crystal  symmetry  case  theory  remark  result  experiment
KY2CuS4  Cmcm  Pd substituting for Cu, 1 in 4  r²SCAN  -  substitution energy 0.93 eV  -
Ag4Zn2Si2S5O3  P1, #1  -  MACE-MPA-0+D3(BJ) (machine-learned potential)  -  energy of formation -0.92 eV per atom  -
TiSiC2  Cm, #8  As on the C site (AsC) (site 3 of 10), 1 of 20 replaced  GGA-PBEsol  doubtful: it includes the strain energy of another functional's geometry  substitution energy 2.14 eV  -
hafnium phosphide (HfP)  Fm-3m, #225  (001) slab, 15.7 Å slab  GGA-PBE  -  density of states within about 0.2 eV of the Fermi level 0.401 states/eV per atom  -
PdNb2S6  -  sheet  PW91  doubtful: it includes the strain energy of another functional's geometry  energy of formation -0.82 eV per atom  -
CaSnO3  R-3  -  GGA-PBE  -  shear modulus (Hill average) 55.06 GPa; Young's modulus (Hill average) 143.4 GPa; elastic constant C11 224.9 GPa; elastic constant C12 109.8 GPa; elastic constant C13 69.34 GPa; elastic constant C33 165.2 GPa  CaSnO3 (Pnma): shear modulus 89.3 GPa (powder, ultrasonic interferometry)
Ti2CoNiSi8  Cmmm, #65  Mn on the Ti site (MnTi), 1 of 4 replaced  GGA-PBE  -  lattice constant a 7.136 Å; lattice constant b 13.62 Å; lattice constant c 3.566 Å; mean distance from the doped site to its 8 nearest neighbours 2.551 Å; change in volume per atom -2.258 %  -
β-silicon nitride  -  Ga on the Si site (GaSi), 1 of 12 replaced  r²SCAN  doubtful: the moment doesn't fit the electron count, so bands are partly filled on this k-mesh  net spin moment of the cell 0.777 μB; largest spin moment on one atom 0.192 μB  -
MnAl2O4 spinel  Fd-3m  neutral Al vacancy, 28-atom cell, from the pure elements  r²SCAN  doubtful  defect formation energy 8.25 eV  -
In2GaAsSb2  P3m1, #156  Te on the Sb site (TeSb) (next to 1 Ga and 3 In), 1 of 12 replaced  GGA-PBEsol  doubtful  substitution energy -0.14 eV  -
ordered SnS1.5Se0.5  Pm, #6  sheet, 3 ML  HSEsol  -  computed band gap 1.51 eV  -
FeAl  Pm-3m  (110) surface, 6.0 Å film  GGA-PBEsol  -  work function 4.84 eV  -